## tetragonal MnNi₅S (manganese nickel sulfide) (P4/mmm)
r2SCAN meta-GGA results
volume: 11.5 Å³/atom

## Ce3Th3O11 (Pm)
r2SCAN+U results
volume: 15.3 Å³/atom

## CaMnO2 (R-3m)
r2SCAN+U results
volume: 12.3 Å³/atom

## orthorhombic Hf₂Co₃Si₄ (hafnium cobalt silicide) (Cmce)
r2SCAN meta-GGA results
volume: 13.0 Å³/atom

## tetragonal Ni₂RhPtSi₂ (nickel rhodium platinum silicide) (P4mm)
r2SCAN meta-GGA results
volume: 12.3 Å³/atom

## cubic CaTh₃N₄ (calcium thorium nitride) (Pm3̄m)
r2SCAN meta-GGA results
volume: 16.8 Å³/atom

## monoclinic Fe₂Ge₃O₈ (C2/m)
r2SCAN+U results
volume: 10.6 Å³/atom

## trigonal RbHo(SO₄)₂ (P3̄)
r2SCAN meta-GGA results
volume: 16.4 Å³/atom

## cubic Pd₇Al intermetallic (Fm3̄m)
r2SCAN meta-GGA results
volume: 14.7 Å³/atom

## monoclinic Pt₃Cu₆Au intermetallic (P2₁/m)
r2SCAN meta-GGA results
volume: 13.3 Å³/atom

## tetragonal Sc₄AgAl₃ intermetallic (P4/mmm)
r2SCAN meta-GGA results
volume: 19.4 Å³/atom

## monoclinic NaV₂Cl₆ (sodium vanadium chloride) (C2/m)
r2SCAN+U results
volume: 23.2 Å³/atom

## Rb4CaPu3O8 (R-3m)
r2SCAN+U results
volume: 18.1 Å³/atom

## Cd2PdCl6 (C2/c)
r2SCAN+rVV10 results
volume: 25.7 Å³/atom

## Pb2ReO5 (P2/c)
r2SCAN meta-GGA results
volume: 14.4 Å³/atom

## tetragonal Nd₂Sb (neodymium antimonide) (I4/mmm)
r2SCAN+rVV10 results
volume: 30.5 Å³/atom
expt.: volume = 29.85 Å³/atom (298 K, diffraction)